First-principles data

Calculations on rhombohedral Ge₈MoRu₆W (space group R3) with SCAN yield a density of states within about 0.4 eV of the Fermi level of 0.562 states/eV per atom.
Calculations on tetragonal CdNiPdSc (space group P4/nmm) with DFT (PBEsol) yield a density of states within about 0.4 eV of the Fermi level of 0.457 states/eV per atom and an energy relative to the F-43m order of 16.38 meV/atom.
Calculations on hexagonal NbSe₆Te₂W₃ (space group P-6m2) (+1.6% uniaxial strain along [1-100]) with HSE06+D3(BJ) yield a density of states within about 0.4 eV of the Fermi level of 0.196 states/eV per atom.
Calculations on monoclinic ClISc (space group C2/m) with r2SCAN+D3(BJ) yield a density of states within about 0.4 eV of the Fermi level of 0.740 states/eV per atom.
With DFT (r2SCAN), we obtain for Au7In2Ga2 (space group C2/m) (-1% biaxial strain in the (001) plane) a density of states within about 0.4 eV of the Fermi level of 0.278 states/eV per atom.
Calculations on hexagonal Nb₃ReS₈ (space group P-6m2) with r2SCAN+D3(BJ) yield a density of states within about 0.4 eV of the Fermi level of 0.631 states/eV per atom.
With DFT (PBEsol), we obtain for orthorhombic Ir₁₀TaTi (space group Pmmm) (+2% biaxial strain in the (001) plane) a density of states within about 0.4 eV of the Fermi level of 0.773 states/eV per atom, an energy relative to the unstrained cell of 19.45 meV/atom and a mean in-plane stress, positive in tension of 10.93 GPa.
Calculations on tetragonal MgS₂Sn (space group P4/mmm) with rSCAN yield a density of states within about 0.4 eV of the Fermi level of 0.049 states/eV per atom.
With SG4, we obtain for Co6LiZnGa4 (space group I4/mmm) (+1% biaxial strain in the (100) plane) a density of states within about 0.4 eV of the Fermi level of 0.920 states/eV per atom.
With DFT (PBEsol), we obtain for Zr4MoGa3 (space group I4/mcm) a density of states within about 0.4 eV of the Fermi level of 0.906 states/eV per atom.
With DFT (PBEsol), we obtain for trigonal F₆Li₂W (space group P-31m) (P-31m order with 67% unlike pairs) (remark: doubtful: the average over energy may be far from the value at the Fermi level itself, and can even change the other way) a density of states within about 0.4 eV of the Fermi level of 0.904 states/eV per atom.
With DFT (r2SCAN), we obtain for CrAu4 (space group I4/m) (spins 120° spiral) a density of states within about 0.4 eV of the Fermi level of 0.378 states/eV per atom, a largest spin moment on one atom of 3.802 μB and an energy relative to the parallel start of -30.91 meV per Cr atom. Experimentally, CrAu4 (Au4X structure, I4/m) has an ordered moment of 3.2 μB (for Cr, literature magnetic measurement).
With DFT (PBEsol), we obtain for trigonal Au₂CoInSn (space group P3m1) (spins alternating (10-11) planes) a density of states within about 0.4 eV of the Fermi level of 0.755 states/eV per atom, a largest spin moment on one atom of 0.461 μB and an energy relative to the ferromagnetic start of 6.08 meV per Co atom.
With DFT (PBEsol), we obtain for monoclinic B₈MnV₅ (space group C2) (-1% biaxial strain in the (100) plane) a density of states within about 0.4 eV of the Fermi level of 0.489 states/eV per atom, a spin polarisation near the Fermi level of 2.78 %, an energy relative to the unstrained cell of 3.490 meV/atom and a mean in-plane stress, positive in tension of -7.149 GPa.
With vdW-DF2, we obtain for rhombohedral C₃Ge₁₂Si (space group R3m) a density of states within about 0.4 eV of the Fermi level of 0.085 states/eV per atom.
Calculations on tetragonal InMn₂Ta (space group P4/mmm) (spins ferromagnetic) with DFT (r2SCAN) yield a density of states within about 0.4 eV of the Fermi level of 0.455 states/eV per atom, a spin polarisation near the Fermi level of -19.97 % and a largest spin moment on one atom of 3.368 μB.
Calculations on monoclinic Pd₃Se₇TaTe (space group Pm) (-1.2% uniaxial strain along [001]) with r2SCAN+D3(BJ) yield a density of states within about 0.4 eV of the Fermi level of 0.396 states/eV per atom.
Calculations on trigonal Nb₃S₅Se₃Sn (space group P3m1) with DFT (LDA) yield a density of states within about 0.4 eV of the Fermi level of 0.516 states/eV per atom.
With hybrid DFT (HSE06), we obtain for Al9In3N2 (space group P-3m1) a density of states within about 0.4 eV of the Fermi level of 0.298 states/eV per atom.
With DFT (PBEsol), we obtain for tetragonal Ba₂CoO₆Os (space group P4/mmm) (P4/mmm order with 67% unlike pairs) a density of states within about 0.4 eV of the Fermi level of 0.615 states/eV per atom, a spin polarisation near the Fermi level of -7.98 %, a largest spin moment on one atom of 2.380 μB and an energy relative to the Fm-3m order of 27.96 meV/atom.
With HSEsol, we obtain for Fe5Co2Ni5 (space group C2/m) (+1.12% shear strain between [010] and [001]) a density of states within about 0.4 eV of the Fermi level of 0.308 states/eV per atom, a spin polarisation near the Fermi level of -33.97 % and a largest spin moment on one atom of 3.311 μB.
With DFT (PBEsol), we obtain for orthorhombic CoMnV₆ (space group Cmmm) (+1.5% biaxial strain in the (010) plane, other dimensions held) a density of states within about 0.4 eV of the Fermi level of 0.926 states/eV per atom, an energy relative to the unstrained cell of 8.971 meV/atom and a mean in-plane stress, positive in tension of 7.584 GPa.
Calculations on Ir4CuAuZn6 (space group P2/m) with DFT (r2SCAN) yield a density of states within about 0.4 eV of the Fermi level of 0.245 states/eV per atom and an energy relative to the C2/m order of -5.651 meV/atom.
With DFT (r2SCAN), we obtain for MnTiSb2 (space group P-3m1) (spins parallel) a density of states within about 0.4 eV of the Fermi level of 0.453 states/eV per atom, a spin polarisation near the Fermi level of 9.35 % and a largest spin moment on one atom of 3.933 μB.
Calculations on Mn2FePtNi8 (space group Cm) with DFT (r2SCAN) yield a density of states within about 0.4 eV of the Fermi level of 0.513 states/eV per atom, a spin polarisation near the Fermi level of -35.47 % and a largest spin moment on one atom of 3.693 μB.
With BEEF-vdW, we obtain for rhombohedral As₄Te₃ (space group R-3m) (+3% uniaxial strain along [0001], other dimensions held) (remark: doubtful: the k-mesh, or the interpolation on it, may be too coarse) a density of states within about 0.4 eV of the Fermi level of 0.188 states/eV per atom.
Calculations on orthorhombic Co₃PdPt₂ (space group Amm2) (spins alternating (010) planes) with DFT (PBEsol) yield a density of states within about 0.4 eV of the Fermi level of 1.383 states/eV per atom and a largest spin moment on one atom of 1.938 μB.
With BEEF-vdW, we obtain for rhombohedral CrHfN₇Ti₅ (space group R3m) a density of states within about 0.4 eV of the Fermi level of 0.389 states/eV per atom, a spin polarisation near the Fermi level of -5.19 % and a largest spin moment on one atom of 2.182 μB.
With DFT (r2SCAN), we obtain for orthorhombic CdO₁₀V₄ (space group Amm2) a density of states within about 0.4 eV of the Fermi level of 0.207 states/eV per atom, a spin polarisation near the Fermi level of 88.01 % and a largest spin moment on one atom of 0.699 μB.
With DFT (LDA), we obtain for trigonal Mn₈ReW₃ (space group P3m1) a density of states within about 0.4 eV of the Fermi level of 1.152 states/eV per atom.
Calculations on monoclinic GeSi₈Sn₃ (space group Cm) (-2.25% uniaxial strain along [001], other dimensions held) with DFT (LDA) yield a density of states within about 0.4 eV of the Fermi level of 0.088 states/eV per atom, an energy relative to the unstrained cell of 4.504 meV/atom and a uniaxial stress, positive in tension of -2.698 GPa.
Calculations on AlB₂Fe₂ MAB phase (spins 120° spiral) with DFT (LDA) yield a density of states within about 0.4 eV of the Fermi level of 0.740 states/eV per atom, a largest spin moment on one atom of 0.682 μB and an energy relative to the parallel start of 24.27 meV per Fe atom. As measured, AlB2Fe2 (Cmmm) has an ordered moment of 1.19 μB (powder, for Fe, 2 K, saturation magnetization per Fe atom).